scandium tantalate (I4̄m2, tetragonal), keeping the YTaO₄ lattice by r²SCAN => computed bandgap 3.1 eV
ZrPt₂NiSi₄ (Pm, monoclinic) by PBEsol (remark: without LO-TO splitting) => highest phonon wavenumber at q = 0 (without LO–TO splitting) 409 cm⁻¹
Sr₂CdWO₆ (Imm2, orthorhombic) by r2SCAN+D3(BJ)-ATM (remark: doubtful: it includes the strain energy of another functional's geometry) => E_form -2.6 eV/atom
MnGe₃S₂Se₂ (Imm2, orthorhombic), under biaxial strain of +1.5% in the (001) plane by PBE => computed bandgap 0.0 eV
lanthanum tantalate (I4̄m2, tetragonal) by MACE-MPA-0 (machine-learned potential) => volume 16 Å³ per atom [experiment: LaTaO4 (Cmc21): volume 13.63 Å³/atom (diffraction)]
eitelite Na₂MgC₂O₆ by PBE => conduction-band effective mass 1.17 m_0
HfNb₄N₅ (Immm, orthorhombic) by revPBE => computed bandgap 0.0 eV
NiAl₅ (C2/m, monoclinic) by EAM (force field) => Hill shear modulus 36.84 GPa, E_Hill 98.21 GPa, Poisson's ratio (Voigt–Reuss–Hill average) 0.333, polycrystalline longitudinal sound velocity 6.328 km s⁻¹, transverse wave speed cT in a polycrystalline solid 3.167 km s⁻¹, Debye characteristic temperature from elastic data 432.9 K
antimony sulfoiodide (P2₁/m, monoclinic), [100] axis strained uniaxially by -1.5% by PBE+D3(BJ) => tension-positive uniaxial stress -0.479 GPa
CPH₆F, atomically thin sheet by TPSS => conduction-band effective mass 0.92 m_0
MgZnGe₂O₆ (R3, rhombohedral), under biaxial strain of -2% in the (0001) plane by MACE-MPA-0 (machine-learned potential) => volume 10 Å³ per atom
cubic molybdenum hexafluoride (Im3̄m, cubic) by rev-vdW-DF2 (remark: doubtful) => conduction-band effective mass 8.30 m_0